{"compound": "orthorhombic Zn₃STe₂", "space_group": "Imm2, #44", "method": "Stillinger-Weber (force field)", "remark": "without LO-TO splitting", "maximum zone-center phonon frequency (no LO-TO splitting) [cm^-1]": 420}
{"compound": "triclinic C₄H₈N₁₀O₈", "space_group": "P1̄, #2", "system": "-0.8% (010) biaxial strain", "method": "rVV10", "volume [Å³ per atom]": 10, "expt.": "unstrained C4H8N10O8 (P-1): volume 9.79 Å³/atom (296 K, diffraction)"}
{"compound": "tetragonal NaCu₂AsSe₄", "space_group": "P4̄2m, #111", "method": "r2SCAN meta-GGA", "heat of formation [eV per atom]": -0.2}
{"compound": "orthorhombic HfTiMn₃Ge₄", "space_group": "Fmm2, #42", "method": "DFT (PBEsol)", "volume [Å³ per atom]": 14}